Simulation summary

| compound | symmetry | case | method | remark | result | experiment |
|---|---|---|---|---|---|---|
| InTeS | Cmcm | at 1.5 GPa | HSE06 | without LO-TO splitting | highest zone-center phonon frequency 257 cm-1 | - |
| Ba2YTaO6 | C2/m, No. 12 | - | vdW-DF-cx | doubtful: it includes the strain energy of another functional's geometry | formation energy -3.6 eV/atom | - |
| NiCu2Si | I-4m2 | - | PET-OMat-S (machine-learned potential) | without LO-TO splitting | highest zone-center phonon frequency 271 cm-1 | - |
| CsIrS2 | P-3m1, No. 164 | - | PET-MAD-S 1.6 (machine-learned potential) | - | lowest optical phonon at the zone centre (negative if imaginary) 55.28 cm⁻¹ | - |
| ScHfZr3 | Cm, No. 8 | - | PET-OMat-S (machine-learned potential) | - | volume 23 Å³/atom | - |
| PbSnSSe | Pmm2, No. 25 | - | LDA | - | lowest optical phonon at the zone centre (negative if imaginary) 35.36 cm⁻¹ | - |
| SnSi2 | P3m1, No. 156 | (0001) biaxial strain, ε = +3.6% | r2SCAN | - | strain normal to the (0001) plane -1.437 % | - |
| BaZn3In | I4mm, No. 107 | - | PBEsol | without LO-TO splitting | highest zone-center phonon frequency 160 cm-1 | - |
| NaGaO2 | I-42d, No. 122 | -3% biaxial (100) strain at constant perpendicular cell length | mBJ | - | calculated band gap 5.6 eV | - |
| CsPbCO3F | P-6m2, No. 187 | (0001) biaxial strain, ε = +1% | PBEsol | - | energy relative to the unstrained cell 0.766 meV/atom; mean in-plane stress, positive in tension 0.937 GPa | - |
| Ti8CuRuRh2 | I4/mmm | - | PBEsol | - | lowest optical phonon at the zone centre (negative if imaginary) 116.4 cm⁻¹ | - |
| CsBeBrCl2 | Cc, No. 9 | -1.2% uniaxial deformation along [100] | PBEsol | - | static dielectric constant 5 | - |
| Sr3Lu2O5Te | P4/mmm | on the lattice of Sr3Sc2O5Te | PBEsol | - | onset of strong absorption (10 per μm) 3.438 eV; reflectance at 589 nm 18.38 %; refractive index at 589 nm 2.501; extinction coefficient at 589 nm 0.000; refractive index at 193 nm 1.962; extinction coefficient at 193 nm 1.419 | - |
| Pt | Fm-3m, No. 225 | - | PBEsol | - | density of states within about 0.2 eV of the Fermi level 1.768 states/eV per atom; mean Fermi velocity 4.373 10⁵ m/s; Drude plasma energy (mean over directions) 8.910 eV; resistivity times mean free path, ρλ (mean over directions) 3.450 10⁻¹⁶ Ω m² | plasma energy = 5.15 eV (fcc, optical) |
| LaZn3Si | P4mm, No. 99 | - | vdW-DF3-opt1 | - | volume 18 Å³/atom | - |
| tetragonal Fe2B | - | 4 GPa | PBEsol | - | volume 8 Å³/atom | Fe2B (I4/mcm) at ambient pressure: volume = 9.24 Å³/atom (diffraction) |